optB88-vdW predicts that Ba2GdInSe5 in Cmc21 (remark: in its own antiferromagnetic order) has a magnetization M of 0.00 Bohr magnetons per atom.

As measured, FeOCl (Pmmn) has a = 3.79 Å (on the paper's own axes). r2SCAN gives FeOCl in Pmmn a lattice parameter a of 3.322 angstrom, a lattice constant b of 3.739 angstrom and a c lattice constant of 8.131 angstrom.

r2SCAN0 predicts that Sn2Ta2O7 in Fd-3m, #227 (at the r2SCAN geometry) has a calculated lowest direct bandgap of 3.30 eV.

Experimentally, IrAs3 (Im-3) has a = 8.467 Å. rev-vdW-DF2 predicts that IrAs3 in Im-3, #204 has a lattice parameter a of 8.551 angstrom.

Experiment gives PdS2 (Pbca) a volume of 18.99 Å³/atom (diffraction). LDA gives orthorhombic PdS2 a mean atomic volume of 17.6 Å³/atom.

Measurements on ZrSiO4 (I41/amd) find a volume of 10.95 Å³/atom (diffraction). PBEsol, at 300 K with vibrations, on the crystal relaxed again in that gives ZrSiO4 in I41/amd a mean atomic volume of 11.0 Å³/atom.

In experiments on Mg2Cu (Fddd), the volume is 18.22 Å³/atom (diffraction). r2SCAN0 predicts that Mg2Cu in Fddd, #70 has a mean atomic volume of 17.9 Å³/atom.

optB86b-vdW gives hexagonal Laves phase YOs2 a μ_spin(Os) of 0.00 Bohr magnetons.

Measurements on CsVO3 (Pbcm) find a = 5.393, b = 12.249, c = 5.786 Å (diffraction, on the paper's own axes). vdW-DF3-opt2 predicts that CsVO3 in Pbcm, #57 has a lattice parameter a of 5.388 angstrom, a lattice constant b of 12.116 angstrom and a c lattice constant of 5.787 angstrom.

HISS predicts that pyrite-type MnSe2 (at the r2SCAN geometry) has a calculated lowest direct bandgap of 2.31 eV.

As measured, InI (Cmcm) has a = 4.75, b = 12.76, c = 4.91 Å (diffraction, on the paper's own axes). optB88-vdW gives InI in Cmcm, #63 a lattice parameter a of 4.810 angstrom, a lattice constant b of 12.916 angstrom and a c lattice constant of 4.892 angstrom.

Measurements on HfCo2 (Fd-3m) find a formation enthalpy of -118.2 kJ/mol, or -0.4084 eV/atom (298 K, direct synthesis calorimetry). optB86b-vdW gives C15 HfCo2 in Fd-3m an E_form of -0.39 eV per atom.

Experiment gives SiP (Cmc21) a formation enthalpy of -61.9 kJ/mol (298 K). HSE06 predicts that orthorhombic SiP has an E_form of -0.19 eV per atom.

As measured, NaMnF3 (Pnma) has a = 5.747, b = 8.004, c = 5.548 Å (diffraction, on the paper's own axes). HSEsol gives orthorhombic perovskite NaMnF3 a lattice parameter a of 5.704 angstrom, a lattice constant b of 7.915 angstrom and a c lattice constant of 5.474 angstrom.

r2SCAN+rVV10 gives Ba2BiInS5 in Cmc21, #36 an energy of cohesion of 4.30 eV per atom.

r2SCANh gives Rb3Nb2AsSe11 in Cc, #9 a lattice parameter a of 15.243 angstrom, a lattice constant b of 13.564 angstrom, a c lattice constant of 10.158 angstrom and a β of 99.26 deg.